Computed values

Measurements on Si0.5Ge0.5 (alloy, amorphous) find an optical gap of 1.43 eV (film, hydrogenated a-Si,Ge:H, about 50 at.% Ge, magnetron sputtered, Tauc plot). We ran evGW@r2SCAN on SiGe [P3m1] and found that its calculated band gap is 1.09 eV.
We ran mTASK on In$_2$Sc$_2$Sb$_3$F$_3$ [C2] (remark: doubtful: the gap is so narrow that the bands may be inverted) and found that its m$_e$* is 0.11 m₀.
When In3AlGaPAs4 [C2] (-4.5% biaxial strain in the (100) plane, other dimensions held) is calculated with PET-MAD-S 1.6 (machine-learned potential), the ΔE vs. the undeformed cell is 48.81 meV per atom and the half-trace of the in-plane stress tensor (compression negative) is -7.554 GPa.
We ran HSE06+D3 on C$_8$H$_{26}$Al$_2$N$_4$ [P-1] (at 1.5 GPa) and found that its longest H bond length in the first coordination shell is 1.584 Å and its volumetric change is -9.681 %.
When Pd$_2$PtSc [P4/mmm] is calculated with AM05, the N(E) within ~0.2 eV of E$_F$ is 0.781 states/eV per atom and the mean carrier speed at the Fermi energy is 3.527 10⁵ m/s.
When InPd$_2$Pu$_2$ [P4/mbm] is calculated with PET-OMat-S (machine-learned potential) (remark: not the ground state), the elastic constant C$_{44}$ is 35.87 GPa, the Hill-averaged Poisson ratio is 0.357, the longitudinal sound velocity v$_l$ (polycrystalline) is 3.027 km/s, the transverse sound velocity v$_t$ of the polycrystalline aggregate is 1.426 km/s and the elastic Debye temperature θ$_D$ is 168.5 K.
We ran DD-r2SCANH on C$_{14}$H$_8$Se$_2$ [P2$_1$/c] (at 1.5 GPa) and found that its calculated band gap is 4.01 eV.
When Sc2CI2 [R-3m] (started as C2/m) is calculated with rev-vdW-DF2, the ΔH$_f$ is -1.19 eV/atom.
When SnIn$_2$S [I-42d] is calculated with WC, the V/N is 31.1 Å³/atom.
In experiments on unstrained LiO (P63/mmc), a = 3.142, c = 7.65 Å (experimental geometry quoted from Föppl). In experiments on unstrained LiO (hexagonal, P63/mmc), the density is 2.363 g/cm³. We ran HSE06 on hexagonal LiO [P63/mmc] (-0.75% uniaxial strain along [1-100]) and found that its cell length a is 3.104 Å, its length of lattice vector c is 7.615 Å, its theoretical density is 2.386 g/cm^3, its avg. NN distance r$_{NN}$ is 1.768 Å, its shortest bond length from Li to its first coordination sphere is 1.944 Å and its longest Li bond length in the first coordination shell is 2.140 Å.
When C$_6$H$_{16}$O$_{14}$ [P-1] (at 2 GPa) is calculated with HSE06+D3, the longest H bond length in the first coordination shell is 1.007 Å and the volumetric change is -5.149 %.
We ran PET-OMat-S (machine-learned potential) on GaAlCo$_4$Nb$_2$ [P4/mmm] (P4/mmm ordered phase, 33% dissimilar pairs) and found that its V/N is 13.0 Å³/atom.